PBEsol run on hexagonal WC (space group P6_3mc), (0001)-plane biaxial strain: +2% finished: N(E) within ~0.2 eV of EF = 0.414 states/eV per atom, E_strain = 4.954 meV/atom, mean in-plane stress (negative in compression) = 3.360 GPa
PBE0@PBE run on Sb2SeTe2, free-standing 2D crystal finished: calculated lowest direct band-gap energy E_dir = 1.691 eV
MACE-MPA-0 (machine-learned potential) run on fluorite SiO2 finished: energy relative to the Ima2 phase = 1153 meV/atom
PBE run on half-Heusler MgCuSb (space group F-43m) finished: N(E) within ~0.2 eV of EF = 0.144 states/eV per atom
PBEsol run on tetragonal HfO2, (100)-plane biaxial strain: -3.6% (remark: doubtful) finished: directionally averaged hole effective mass (harmonic mean) = 1.537 m0
PET-OMat-S+D3(BJ) (machine-learned potential) run on TiPtSi (space group F-43m) finished: vL (polycrystal) = 5.454 km s⁻¹, S-wave velocity of the polycrystalline material = 2.856 km s⁻¹, elastic-constant Debye temperature TD = 373.4 K
LDA run on CaCu5-type YCu5 (space group P6/mmm), (0001)-plane biaxial strain: -1% (remark: doubtful: the average over energy may be far from the value at the Fermi level itself, and can even change the other way) finished: N(E) within ~0.2 eV of EF = 0.527 states/eV per atom
PBE+U run on hexagonal Sr3B2Mn3O12 (space group P-62m) finished: maximum atom-resolved spin moment = 3.190 μB
PBEsol run on InSbTe3, free-standing 2D crystal finished: lattice constant a = 4.234 Å, mean distance to the closest neighbouring atom = 2.958 Å, vertical distance between the top and bottom atoms = 7.067 Å, minimum distance from In to its nearest neighbors = 2.860 Å, first-shell In bond distance (max.) = 3.120 Å
PBE+D3(BJ) run on 1T-PtTe2 finished: lattice constant a = 4.051 Å, c-axis lattice parameter = 5.086 Å, density = 10.35 g cm⁻³, mean distance to the closest neighbouring atom = 2.705 Å; vs lab value: a = 4.01, c = 5.201 Å (CdI2 type), density = 10.16 g/cm³ (moncheite)
HSE06@PBE run on rhombohedral MgCdSn2O6 (space group R3), (0001)-plane biaxial strain: -2% finished: calculated energy gap = 3.30 eV
PBEsol run on GeTe, free-standing 2D crystal (remark: doubtful) finished: me* = 0.10 m0
PBEsol run on Tc2Al (space group I4/mmm) finished: N(E) within ~0.2 eV of EF = 0.537 states/eV per atom, average Fermi velocity = 4.373 10⁵ m/s, intraband plasma frequency ωp (isotropic average) = 4.932 eV, intraband plasma energy for polarisation parallel to the basal plane = 5.208 eV, Drude ħω_p (c-axis component) = 4.330 eV, orientation-averaged ρλ product = 10.54 10⁻¹⁶ Ω m²
PBE run on RhCo3Si4 (space group R3) finished: heat of formation = -0.63 eV atom⁻¹
PBE run on fluorite CdF2, (111)-plane biaxial strain: +0.8% (remark: without LO-TO splitting) finished: ω_max(Γ) = 285 cm^-1; vs lab value: unstrained CdF2 (Fm-3m): highest zone-centre phonon = 315 cm⁻¹ (300 K, Raman scattering)
PBE run on rhombohedral Zn7S2Se5 (space group R3m), +1.5% [0001] uniaxial strain finished: calculated energy gap = 1.12 eV
MACE-MPA-0 (machine-learned potential) run on rhombohedral CaPbC2O6 (space group R-3) finished: elastic constant C44 = 25.01 GPa, isotropic Poisson ratio (VRH) = 0.338, vL (polycrystal) = 4.697 km s⁻¹, S-wave velocity of the polycrystalline material = 2.322 km s⁻¹, elastic-constant Debye temperature TD = 322.2 K
PBE run on rock-salt TiC (space group Fm-3m) (remark: without LO-TO splitting) finished: ω_max(Γ) = 515 cm^-1
PBEsol run on monoclinic Ga2In2PAs3 (space group Cm) finished: average distance from the In site to its 4 nearest neighbors = 2.579 Å
PBEsol run on monoclinic GeSi3 (space group Cm), +0.75% [100] uniaxial strain finished: calculated lowest direct band-gap energy E_dir = 0.581 eV
PBEsol run on rhombohedral In2GaAlSe6 (space group R3) (remark: without LO-TO splitting) finished: ω_max(Γ) = 269 cm^-1
r²SCAN run on Ti2Nb3N5 (space group C2/m), +1% uniaxial strain along [100] finished: first-shell Nb bond distance (max.) = 2.225 Å, average strain perpendicular to the loading direction = -0.282 %
r²SCAN run on trigonal Fe5CoSe6 (space group P-3m1) (remark: doubtful: the cells may be in different spin or electronic states, so their differences needn't come from the stated change) finished: N(E) within ~0.4 eV of EF = 1.013 states/eV per atom, spin polarisation near the Fermi level = -41.50 %, maximum atom-resolved spin moment = 2.985 μB
PBE run on ST12 Ge, -1.2% [110] uniaxial strain finished: average strain perpendicular to the loading direction = 0.325 %